compound; symmetry; case; method; remark; result; lab value
trigonal MgZn₃Se₂Te₂; P3m1; 4 GPa; PBEsol+U+D3(BJ)+SOC; without LO-TO splitting; top zone-centre optical mode 350 cm⁻¹; -
CdP2; Pna21; -; HLE16; -; "average electronic part of the relative permittivity 7.154; orientationally averaged refractive index in the long-wavelength limit 2.675"; "CdP2 (P43212): refractive index = 3.422 (single crystal, at 632.8 nm, in the basal plane, 293 K); CdP2 (tetragonal): electronic permittivity = 8.1 (single crystal, in the basal plane, 300 K, infrared reflectivity oscillator fit)"
monoclinic magnesium cadmium mercury selenide Mg₂CdHgSe₄; Pm; -; HSE06; -; calculated minimum direct band gap 1.751 eV; -
trigonal CsGeSbCl₆; P312; same cell size and shape as CsGeSbBr₆; r²SCAN0; -; calculated energy band gap 4.51 eV; -
NbS2; R-3m; -1.5% biaxial strain in the (0001) plane, other dimensions held; r²SCAN+D3(BJ); -; lowest Γ-point phonon frequency excluding acoustic modes (imaginary reported as negative) 231.4 cm⁻¹; -
SrAg2Se2; P-3m1; -; r2SCAN; -; ΘD (elastic) 199.3 K; -
orthorhombic cesium thallium copper chloride CsTlCu₂Cl₄; I222; -; r²SCAN+SOC; -; hole effective mass (harmonic mean over directions) 2.202 m_e; -
antiperovskite Ca₃SnO; -; +1.5% isotropic strain within the (111) plane; r2SCAN; -; "total energy per atom referenced to zero strain 4.573 meV atom⁻¹; avg. in-plane stress (+ = tension) 2.122 GPa"; -